crystal	space group	system	method	remark	result	lab value
Cr3Se4	P-1	Ti substituting for Cr (site 1 of 2), 1 in 12	r2SCAN	-	DOS within ~0.4 eV of EF 0.359 states/eV per atom; spin polarization P close to the Fermi level -10.98 %; net μ_spin per cell 2.187 μB; largest single-site spin moment (m_max) 3.366 μB	-
Ga₂TeS	Cm	neutral tellurium-on-sulfur antisite defect (site 3 of 3), 36 atoms per supercell, pure elements as reference	r2SCAN+D3(BJ)	-	E_f 0.84 eV	-
BaSr3Cu2	C2/m	-	vdW-DF2	doubtful: it includes the strain energy of another functional's geometry	heat of formation -0.19 eV atom⁻¹	-
K₂AgAuS₂ (010) surface	C2/m	9.5-Å-thick slab	HSE06	-	E_vac − E_VBM 5.03 eV	-
CaZrO3	R3c	-	r2SCAN	-	calculated E_gap 4.94 eV	-
LaPt₂Zn₂ (100) surface	I4/mmm	8.0-Å-thick slab	r2SCAN	-	mean NN distance 2.638 Å; distance between the top and bottom atomic planes of the slab 6.008 Å; shortest interatomic distance 2.533 Å	-
rhombohedral Bi₂Te₃	R-3m	-	r2SCAN+rVV10	-	unit cell dimension a 4.393 Å; c-axis length 31.63 Å	a = 4.384, c = 30.487 Å (rhombohedral tetradymite)
TiMoAlC	P6₃mc	-	PET-OMAD-S (machine-learned potential)	-	elastic tensor component C44 130.5 GPa; Hill-averaged Poisson ratio 0.216; polycrystalline P-wave velocity 7.320 km s⁻¹; polycrystalline shear wave velocity 4.404 km s⁻¹; Debye temperature ΘD from the average sound velocity 614.4 K	-
La₂CuAl₃	P6₃/mmc	neutral aluminum self-interstitial, supercell size: 36 atoms	r2SCAN+SOC	-	DOS within ~0.4 eV of EF 0.492 states/eV per atom	-
CoPt₅Ni₄ (110) surface	P4/mmm	5.7-Å-thick slab	HSE06	doubtful	work function 4.80 eV	-
BaMoO₃	R-3m	neutral molybdenum vacancy (site 1 of 2), 30 atoms per supercell, pure elements as reference	PBEsol	-	E_f -0.11 eV	-
PdPt₃In₄	Im-3m	-	r2SCAN-L	-	DOS within ~0.4 eV of EF 0.356 states/eV per atom; enthalpy of mixing ΔH_mix from the Pm-3m end members PdIn and PtIn -5.471 meV/atom	-
RhNi₃ (111) surface	Pm-3m	6.2-Å-thick slab	PBEsol+DMFT	-	maximum long-time d-shell magnetic moment in the paramagnetic phase 0.430 μB; largest unscreened (instantaneous) d-shell local moment 1.235 μB; ratio of the quasiparticle effective mass to the band mass 2.135	-
D022 TaAl₃	-	-	PBEsol	-	DOS within ~0.4 eV of EF 0.185 states/eV per atom	-
Sc5SeS5	C2/m	-	PET-OMAD-S (machine-learned potential)	-	volume per atom 18.9 Å³/atom	-
Ba₂Sr₃InGa₅	P-6m2	neutral gallium vacancy (4-fold site), supercell size: 33 atoms	HSE12s	-	DOS within ~0.4 eV of EF 0.521 states/eV per atom	-
Ca₆TiO₈	Fm-3m	neutral interstitial copper, 30 atoms per supercell, pure elements as reference	r2SCAN	doubtful	E_f 2.94 eV	-
KLiS	-	(100)-oriented slab, thickness ≈ 13 Å, Na substituted for the outermost K	HISS+SOC	-	E_vac − E_VBM 5.61 eV	-
Mg₂Au₉	C2/m	-	EAM (force field)	-	lowest zone-center optical phonon frequency (negative if imaginary) 48.66 cm^-1	-
FeRhSe₂	P-4m2	-	r2SCAN+D3(BJ)	-	unit cell dimension a 3.795 Å; c-axis length 5.307 Å; volumetric mass density 6.881 g/cm3; mean NN distance 2.358 Å; mean interlayer d-spacing 5.307 Å	-
NiAs-type PdTe	-	sulfur replacing tellurium, 1-in-16 replacement	r2SCAN	-	DOS within ~0.4 eV of EF 0.519 states/eV per atom	-
Sc₃AsS₂	C2/m	-	PET-OMAD-S (machine-learned potential)	-	volume per atom 18.0 Å³/atom	-
BaAuGa₂	-	(001)-oriented slab, thickness: approx. 14 Å, indexing: ordered cell	optB88-vdW	-	DOS within ~0.2 eV of EF 0.559 states/eV per atom	-
Ti2Se	C2/m	(100) surface, 20.6 Å film	r2SCAN	-	DOS within ~0.2 eV of EF 0.890 states/eV per atom	-